First-principles data

Q: What does r2SCAN+rVV10 give for rhombohedral Tl2HgPuCl6 (#146)?
A: The volume is 34.8 Å³/atom.

Task: estimate the r2SCAN+U+rVV10 result for triclinic Ta2VF12 (#2).
Answer: volume 13.4 Å³/atom

Task: estimate the r²SCAN result for Sr2Zn7Ga (P-4m2).
Answer: volume 20.0 Å³/atom

Task: estimate the r²SCAN result for HfCo3B (Pm-3m).
Answer: volume 11.3 Å³/atom

Q: What does r²SCAN give for monoclinic Ca3Rh4Sn2 (#12)?
A: The volume is 21.9 Å³/atom.

Q: What does r²SCAN give for orthorhombic Pd2PtGe2 (#36)?
A: The volume is 16.0 Å³/atom.

Task: estimate the r2SCAN+rVV10 result for tetragonal Ba5PtSe4 (#139).
Answer: volume 35.3 Å³/atom

In experiments on LaCuO3 (P4/mmm), the volume is 11.59 Å³/atom (diffraction).
Q: What does r²SCAN give for LaCuO3 (P4/mbm)?
A: The volume is 11.4 Å³/atom.

Task: estimate the r²SCAN result for orthorhombic Sr3In9Sn2 (#71).
Answer: volume 28.9 Å³/atom

Task: estimate the r²SCAN result for monoclinic CuCrZrS4 (#8).
Answer: volume 19.7 Å³/atom

Task: estimate the r²SCAN result for orthorhombic Cu3NbSe2S2 (#35).
Answer: volume 21.6 Å³/atom

Task: estimate the r2SCAN+rVV10 result for rhombohedral Bi6GeTe10 (#166).
Answer: volume 34.0 Å³/atom